Computed values

We ran r2SCAN on the (010) face of PtPdGeSi (Pmc2₁) (12.2 Å thick film) and found that its average nearest-neighbor distance ⟨d_NN⟩ is 2.438 Å, its distance between the top and bottom atomic planes of the slab is 10.97 Å and its closest atom–atom distance is 2.356 Å.
We ran PBEsol on CdHgZnTe₃ (P1) and found that its enthalpy of formation is -0.30 eV per atom.
When As replacing S (next to 3 Cd and 1 Mg) in ordered Mg₀.₅Cd₀.₅S (P3m1) (1/18 substitution) is calculated with PBE, the total spin magnetic moment of the cell is 1 Bohr magnetons and the highest spin moment of any atom is 0.263 Bohr magnetons.
When NaInSe2 (R-3m) is calculated with MACE-MPA-0 (machine-learned potential), the enthalpy of formation is -0.82 eV per atom.
We ran PBEsol on a neutral Fe vacancy in SbFeO3 (R3m) (30-atom cell, from the pure elements) and found that its E_f is 3.54 eV.
Measurements on CuInTe2 (I-42d) find a formation enthalpy of -107.1 kJ/mol. When copper indium ditelluride (I4̄2d) is calculated with PBE, the enthalpy of formation is -0.28 eV per atom.
When a neutral missing Co atom in LiCoAs (P4/nmm) (24 atoms per supercell, pure elements as reference) is calculated with WC (remark: doubtful: it includes the strain energy of another functional's geometry), the E_f is 0.94 eV.
We ran LDA on the (100) face of Zr₄AgCu (C2/m) (5.7 Å thick film) and found that its electron work function is 4.14 eV.
In the lab, bulk Ba2N (R-3m) shows a band gap of 0 eV (metallic, no gap). We ran PBEsol on the (11-20) surface of Ba2N (R-3m) (3.9 Å film) and found that its computed VBM–CBM gap is 0.00 eV.
We ran MACE-MPA-0 (machine-learned potential) on the (100) face of ordered In₀.₇₅Ga₀.₂₅Te₀.₅Se₀.₅ (C2) (8.2 Å thick film) and found that its surface energy σ is 0.09 J/m².
When a 2D slab of ordered BiBr₂.₅Cl₀.₅ is calculated with HSE06@PBE, the computed VBM–CBM gap is 3.85 eV.
We ran PBEsol on neutral antisite As on the Al sublattice (next to 4 As) in Al₃PAs₂ (I4̄m2) (54-atom host supercell) and found that its average outward relaxation of the first-neighbor shell around the defect is 0.120 Å and its max. displacement of host atoms is 0.121 Å.